{"compound": "Y2SbSe", "space_group": "C2/m", "method": "r2SCAN", "mean atomic volume [A^3/atom]": 27.1}
{"compound": "CaRhPtO6", "space_group": "#149", "method": "r2SCAN+rVV10", "mean atomic volume [A^3/atom]": 12.6}
{"compound": "CsGeSbCl6", "space_group": "#149", "method": "PBEsol", "mean atomic volume [A^3/atom]": 34.9}
{"compound": "nickel(II) telluride (NiTe)", "space_group": "#166", "system": "+1% [1-100] uniaxial strain", "method": "HSE06+D3(BJ)", "mean atomic volume [A^3/atom]": 19.2, "measured": "unstrained NiTe (P63/mmc): volume 18.15 Å³/atom (diffraction)"}
{"compound": "YNiAuZn", "space_group": "#160", "method": "HSE06", "mean atomic volume [A^3/atom]": 18.4}
{"compound": "AgTlInAlF6", "space_group": "F-43m", "method": "PBEsol", "mean atomic volume [A^3/atom]": 15.2}
{"compound": "CaCoSn", "space_group": "#129", "method": "HSE06", "mean atomic volume [A^3/atom]": 24.1}
{"compound": "Nb3WO8", "space_group": "#221", "system": "+1.6% [111] uniaxial strain", "method": "LDA", "mean atomic volume [A^3/atom]": 9.9}
{"compound": "Al8NP7", "space_group": "#115", "method": "r2SCAN", "mean atomic volume [A^3/atom]": 18.9}
{"compound": "cubic zinc sulphide", "system": "+1% equibiaxial strain in (110)", "method": "PBEsol", "mean atomic volume [A^3/atom]": 19.4, "measured": "unstrained ZnS (F-43m): volume 19.84 Å³/atom (diffraction)"}
{"compound": "AcF2I", "space_group": "#164", "system": "-0.8% [1-100] uniaxial strain", "method": "r2SCAN+D3(BJ)", "mean atomic volume [A^3/atom]": 24.1}
{"compound": "Sn2SiC", "space_group": "#156", "system": "-1% [0001] uniaxial strain", "method": "HSE06", "mean atomic volume [A^3/atom]": 21.1}